Simulation summary

## BaBi$_{2}$B$_{2}$O$_{7}$ (R32, no. 155)
r²SCAN+D3(BJ)-ATM results
highest Γ-point phonon frequency of the simulation cell: 918.3 1/cm

## Cr$_{3}$SnGe$_{2}$ (P6/mmm, no. 191)
SevenNet-l3i5 (machine-learned potential) results
wavenumber of the lowest-lying optical phonon at the Brillouin zone centre (negative if imaginary): 51.26 1/cm

## ordered CrAl$_{0.5}$Ga$_{0.5}$S$_{3}$ (Cm, no. 8)
rVV10 results
G$_{Hill}$: 24.38 GPa
Young's modulus E in the Hill approximation: 62.43 GPa
highest Γ-point phonon frequency of the simulation cell: 476.6 1/cm
largest single-site spin moment (m$_{max}$): 2.797 μ_B
energy of mixing ΔE$_{mix}$ (reference states: CrAlS$_{3}$ and CrGaS$_{3}$, both in space group Cmc21): 0.100 meV atom⁻¹
polycrystalline Poisson's ratio ν (Hill average): 0.281

## wurtzite zinc(II) selenide (P6$_{3}$mc, no. 186), -1.5% biaxial strain in the (10-10) plane
PBEsol+D3(BJ) results
wavenumber of the lowest-lying optical phonon at the Brillouin zone centre (negative if imaginary): 45.10 1/cm
ε$_{∞}$ (isotropic average): 7.169
long-wavelength refractive index n$_{∞}$ averaged over polarisation directions: 2.677
lab value: unstrained ZnSe (F-43m): refractive index = 2.4 (infrared); unstrained ZnSe (phase not stated): electronic permittivity = 5.9 (optical dielectric constant)

## YZr$_{3}$Al$_{8}$ (R3m, no. 160)
r2SCAN results
remark: doubtful
electrical resistivity at 300 K: 34 micro-ohm cm

## CABB double perovskite
LDA results
harmonic mean of the directional hole effective masses: 0.366 m_0

## Pt$_{2}$NiIn (P4/mmm, no. 123)
HSE06 results
bulk modulus B: 189 GPa

## YFe$_{2}$Zn (R3m, no. 160)
HISS results
remark: doubtful: it relaxed to a cell whose proportions differ from the given one's by over 8%
average DOS within approximately ±0.2 eV of the Fermi level: 0.342 states/eV per atom
electron spin polarization in an energy window around E$_{F}$: 29.76 %
largest single-site spin moment (m$_{max}$): 3.036 μ_B

## In$_{2}$B$_{3}$P$_{4}$As (R3m, no. 160)
TASK results
calculated band gap: 0.2 eV

## platinum monosilicide (Pm$\bar{3}$m, no. 221), on the lattice of RuSi
HSE06 results
calculated band gap: 0.0 eV
lab value: unstrained PtSi (B31, Pnma): band gap = 0 eV (a metal, no gap)

## SnGe$_{6}$C (P3m1, no. 156)
r2SCAN results
remark: without LO-TO splitting
top zone-centre optical mode: 595 1/cm

## Cs2CaMgBi2 (P-4m2)
r2SCAN results
harmonic mean of the directional hole effective masses: 0.730 m_0

## tetragonal lanthanum fluoroselenide
PBEsol results
electron effective mass m*: 0.43 m_0

## zinc-blende boron monophosphide, -3.6% biaxial strain in the (111) plane
evGW0@PBEsol results
calculated minimum direct band gap: 3.780 eV
lab value: BP (F-43m): smallest direct gap = 4.25 eV (film, photo- and electroreflectance)

## half-Heusler LiAlGe
LDA results
heat of formation: -0.3 eV/atom

## SrPdIrGe$_{2}$ (I$\bar{4}$m2, no. 119)
PBEsol results
length of lattice vector a: 4.197 Å
lattice constant c: 10.74 Å
density: 9.327 g cm⁻³
average nearest-neighbour interatomic distance: 2.639 Å

## HfNi2Ga (Fm-3m)
r2SCAN results
density: 11.11 g cm⁻³
average nearest-neighbour interatomic distance: 2.608 Å
length of lattice vector a: 6.024 Å
average Hf-site bond length (8 nearest neighbors): 2.608 Å
lab value: a = 6.045 Å (diffraction)

## Fe$_{4}$Ga$_{3}$ (I4/mmm, no. 139), on the lattice of Fe4Al3
MS-PBEl results
net spin moment: 1.3 μB/atom

## Ag$_{3}$HfF$_{7}$ (Cm, no. 8)
r²SCAN+D3(BJ)+SOC results
remark: doubtful: it includes the strain energy of another functional's geometry
heat of formation: -2.5 eV/atom

## Ba$_{2}$ZnCuP$_{2}$ (P$\bar{6}$m2, no. 187)
HSE06 results
bulk modulus B: 56 GPa

## ScZn$_{3}$ (Fm$\bar{3}$m, no. 225)
LDA results
average DOS within approximately ±0.2 eV of the Fermi level: 0.294 states/eV per atom
average electron speed at the Fermi level: 7.826 10⁵ m/s

## KCaI$_{2}$Br (P1, no. 1), +1% biaxial strain in the (001) plane
evGW0@r²SCAN results
calculated minimum direct band gap: 6.560 eV

## NaMnSb (P4/nmm, no. 129), -1% uniaxial strain along [100]
PBEsol results
highest Γ-point phonon frequency of the simulation cell: 204.1 1/cm
largest single-site spin moment (m$_{max}$): 3.882 μ_B
total energy per atom referenced to zero strain: 0.390 meV atom⁻¹
uniaxial stress (tension positive): -0.501 GPa
lab value: unstrained NaMnSb (P4/nmm): ordered moment = 4.08 μB (powder, for Mn, 24 K, neutron diffraction)

## InGa$_{2}$BSb$_{4}$ (R3m, no. 160)
r2SCAN results
cell volume per atom: 28 Å³ per atom

## MgGa$_{2}$SiN$_{4}$ (I$\bar{4}$2m, no. 121)
r²SCAN+D3(BJ) results
wavenumber of the lowest-lying optical phonon at the Brillouin zone centre (negative if imaginary): 213.6 1/cm
ε$_{∞}$ (isotropic average): 4.758
long-wavelength refractive index n$_{∞}$ averaged over polarisation directions: 2.181
birefringence n$_{∥}$ − n$_{⊥}$ relative to the optic axis: 0.017

## ordered Cs$_{2}$Se$_{0.5}$S$_{2.5}$ (Cm, no. 8), on the lattice of Fr4SeS5
HSE06 results
calculated minimum direct band gap: 2.326 eV

## Zr$_{6}$CN$_{5}$ (P4/mmm, no. 123)
PBEsol results
electrical resistivity at 300 K: 14 micro-ohm cm

## Lu$_{2}$S$_{2}$Te (Immm, no. 71)
PBEsol results
ε$_{∞}$ (isotropic average): 7.780
long-wavelength refractive index n$_{∞}$ averaged over polarisation directions: 2.789

## CuPbBi (F-43m), at 3 GPa
LDA results
cell volume per atom: 23 Å³ per atom

## YScIn$_{2}$N$_{4}$ (P4mm, no. 99)
HSE06 results
calculated minimum direct band gap: 1.709 eV

## KAgTiF6 (P312)
rSCAN results
calculated minimum direct band gap: 2.851 eV

## SrCa2Mg6Sb6 (P-31m)
PET-OMat-S (machine-learned potential) results
heat of formation: -0.7 eV/atom